First-principles data

At the r2SCAN+U level, Cs2CoO3 (#64) shows a shear modulus of 14.7 GPa, a Young's modulus of 38.1 GPa, a Poisson ratio of 0.30, a density of 4.76 g/cm³, a hydrostatic bulk modulus of 30.2 GPa and a universal anisotropy index of 1.3.
At the r2SCAN+rVV10 level, RbPbPS4 (#19) shows a shear modulus of 6.4 GPa, a Young's modulus of 17.4 GPa, a Poisson ratio of 0.36, a density of 4.04 g/cm³, a hydrostatic bulk modulus of 19.5 GPa and a universal anisotropy index of 9.8. Experimentally, RbPbPS4 (phase not stated) has a density of 4.053 g/cm³ (153 K, X-ray density, below the 182-184 K transition).
At the r2SCAN level, Cu3Ga (#194) shows a shear modulus of 51.6 GPa, a Young's modulus of 139 GPa, a Poisson ratio of 0.35, a density of 8.91 g/cm³, a hydrostatic bulk modulus of 150 GPa and a universal anisotropy index of 0.29.
According to r2SCAN, YMnC2 (#38) has a shear modulus of 99.5 GPa, a Young's modulus of 242 GPa, a Poisson ratio of 0.22, a density of 5.45 g/cm³, a hydrostatic bulk modulus of 133 GPa and a universal anisotropy index of 0.37.
At the r2SCAN level, RhCu6Au (P4/mmm) shows a shear modulus of 54.1 GPa, a Young's modulus of 147 GPa, a Poisson ratio of 0.36, a density of 11.2 g/cm³, a hydrostatic bulk modulus of 174 GPa and a universal anisotropy index of 1.5.
According to r2SCAN, Ta3Cr8Al (#156) has a shear modulus of 92.5 GPa, a Young's modulus of 246 GPa, a Poisson ratio of 0.33, a density of 10.2 g/cm³, a hydrostatic bulk modulus of 244 GPa and a universal anisotropy index of 0.11.
At the r2SCAN+U level, MgMo2O5 (#63) shows a shear modulus of 59.5 GPa, a Young's modulus of 160 GPa, a Poisson ratio of 0.34, a density of 4.89 g/cm³, a hydrostatic bulk modulus of 164 GPa and a universal anisotropy index of 0.60.
According to r2SCAN, SrCa2 (#71) has a shear modulus of 7.9 GPa, a Young's modulus of 20.3 GPa, a Poisson ratio of 0.28, a density of 1.96 g/cm³, a hydrostatic bulk modulus of 15.6 GPa and a universal anisotropy index of 3.3.
According to r2SCAN, Ru5AlSi4 (P4/mmm) has a shear modulus of 108 GPa, a Young's modulus of 286 GPa, a Poisson ratio of 0.32, a density of 8.57 g/cm³, a hydrostatic bulk modulus of 266 GPa and a universal anisotropy index of 1.3.
At the r2SCAN level, Y5NiRh4 (#123) shows a shear modulus of 35.6 GPa, a Young's modulus of 96.3 GPa, a Poisson ratio of 0.35, a density of 7.68 g/cm³, a hydrostatic bulk modulus of 110 GPa and a universal anisotropy index of 0.03.
At the r2SCAN level, Nb4SnGeB2 (P-6m2) shows a shear modulus of 77.1 GPa, a Young's modulus of 202 GPa, a Poisson ratio of 0.31, a density of 7.74 g/cm³, a hydrostatic bulk modulus of 174 GPa and a universal anisotropy index of 1.6.
At the r2SCAN level, Zn2(BO3)(OH) (#4) shows a shear modulus of 22.5 GPa, a Young's modulus of 53.7 GPa, a Poisson ratio of 0.20, a density of 3.65 g/cm³, a hydrostatic bulk modulus of 19.2 GPa and a universal anisotropy index of 6.2.
According to r2SCAN, Sr2Pd4Ga3Sb (P-4m2) has a shear modulus of 24.1 GPa, a Young's modulus of 66.2 GPa, a Poisson ratio of 0.37, a density of 7.45 g/cm³, a hydrostatic bulk modulus of 85.6 GPa and a universal anisotropy index of 0.68.
According to r2SCAN, Ir2SnSi (Pmmn) has a shear modulus of 82.1 GPa, a Young's modulus of 216 GPa, a Poisson ratio of 0.32, a density of 13.1 g/cm³, a hydrostatic bulk modulus of 193 GPa and a universal anisotropy index of 0.66.
According to r2SCAN, Mn2PtGe (P4/mmm) has a shear modulus of 56.6 GPa, a Young's modulus of 148 GPa, a Poisson ratio of 0.31, a density of 10.6 g/cm³, a hydrostatic bulk modulus of 130 GPa and a universal anisotropy index of 0.25.
At the r2SCAN level, Y4CSe3 (#139) shows a shear modulus of 55.8 GPa, a Young's modulus of 138 GPa, a Poisson ratio of 0.23, a density of 5.60 g/cm³, a hydrostatic bulk modulus of 85.4 GPa and a universal anisotropy index of 0.69.
According to r2SCAN+rVV10, SrTi3Bi4 (Fmmm) has a shear modulus of 40.0 GPa, a Young's modulus of 98.2 GPa, a Poisson ratio of 0.23, a density of 8.88 g/cm³, a hydrostatic bulk modulus of 59.7 GPa and a universal anisotropy index of 0.21.
At the r2SCAN+rVV10 level, C3H2AgN3O2 (#14) shows a shear modulus of 10.4 GPa, a Young's modulus of 28.3 GPa, a Poisson ratio of 0.36, a density of 3.02 g/cm³, a hydrostatic bulk modulus of 27.6 GPa and a universal anisotropy index of 8.8.
According to r2SCAN, SrZnSn (#194) has a shear modulus of 33.6 GPa, a Young's modulus of 80.0 GPa, a Poisson ratio of 0.19, a density of 5.33 g/cm³, a hydrostatic bulk modulus of 40.5 GPa and a universal anisotropy index of 0.57.
At the r2SCAN level, CaZrRuO6 (#163) shows a shear modulus of 48.9 GPa, a Young's modulus of 127 GPa, a Poisson ratio of 0.30, a density of 4.58 g/cm³, a hydrostatic bulk modulus of 92.2 GPa and a universal anisotropy index of 0.95.
According to r2SCAN, Ta2NiGa3 (#194) has a shear modulus of 114 GPa, a Young's modulus of 285 GPa, a Poisson ratio of 0.25, a density of 12.1 g/cm³, a hydrostatic bulk modulus of 191 GPa and a universal anisotropy index of 0.03.
At the r2SCAN level, NbAs (P63/mmc) shows a shear modulus of 86.2 GPa, a Young's modulus of 220 GPa, a Poisson ratio of 0.28, a density of 7.93 g/cm³, a hydrostatic bulk modulus of 160 GPa and a universal anisotropy index of 3.0. Experiment gives NbAs (tetragonal, I41md) a density of 7.93 g/cm³ and a bulk modulus of 180 GPa (high-pressure XRD).
According to r2SCAN, RhVO4 (Pnc2) has a shear modulus of 88.5 GPa, a Young's modulus of 234 GPa, a Poisson ratio of 0.32, a density of 6.01 g/cm³, a hydrostatic bulk modulus of 211 GPa and a universal anisotropy index of 0.57.
At the r2SCAN level, La6Zn5Al (#65) shows a shear modulus of 26.0 GPa, a Young's modulus of 66.0 GPa, a Poisson ratio of 0.27, a density of 6.16 g/cm³, a hydrostatic bulk modulus of 48.3 GPa and a universal anisotropy index of 1.0.
At the r2SCAN level, Y3Pd2Ga (#123) shows a shear modulus of 34.1 GPa, a Young's modulus of 90.3 GPa, a Poisson ratio of 0.32, a density of 6.94 g/cm³, a hydrostatic bulk modulus of 85.9 GPa and a universal anisotropy index of 0.06.
At the r2SCAN level, AgCrGeS3 (#63) shows a shear modulus of 26.5 GPa, a Young's modulus of 68.7 GPa, a Poisson ratio of 0.30, a density of 4.66 g/cm³, a hydrostatic bulk modulus of 51.1 GPa and a universal anisotropy index of 1.5.
At the r2SCAN+U level, Fe2Sn(PO4)3 (#167) shows a shear modulus of 55.3 GPa, a Young's modulus of 146 GPa, a Poisson ratio of 0.32, a density of 3.75 g/cm³, a hydrostatic bulk modulus of 134 GPa and a universal anisotropy index of 0.11.
According to r2SCAN+U, LiCaUF8 (I-4) has a shear modulus of 11.1 GPa, a Young's modulus of 30.9 GPa, a Poisson ratio of 0.39, a density of 4.86 g/cm³, a hydrostatic bulk modulus of 47.3 GPa and a universal anisotropy index of 16.
According to r2SCAN, Y2Pt3Si (#166) has a shear modulus of 78.1 GPa, a Young's modulus of 202 GPa, a Poisson ratio of 0.30, a density of 12.2 g/cm³, a hydrostatic bulk modulus of 165 GPa and a universal anisotropy index of 0.50.
At the r2SCAN level, TiNb3Ge2C2 (#156) shows a shear modulus of 86.1 GPa, a Young's modulus of 225 GPa, a Poisson ratio of 0.30, a density of 7.30 g/cm³, a hydrostatic bulk modulus of 191 GPa and a universal anisotropy index of 1.4.
At the r2SCAN+U level, Ba2MgMo4O10(SeO3)4 (#1) shows a shear modulus of 23.0 GPa, a Young's modulus of 59.6 GPa, a Poisson ratio of 0.29, a density of 4.48 g/cm³, a hydrostatic bulk modulus of 42.7 GPa and a universal anisotropy index of 1.4.
At the r2SCAN+rVV10 level, TaVCSe2 (#156) shows a shear modulus of 47.5 GPa, a Young's modulus of 116 GPa, a Poisson ratio of 0.22, a density of 8.26 g/cm³, a hydrostatic bulk modulus of 53.8 GPa and a universal anisotropy index of 4.5.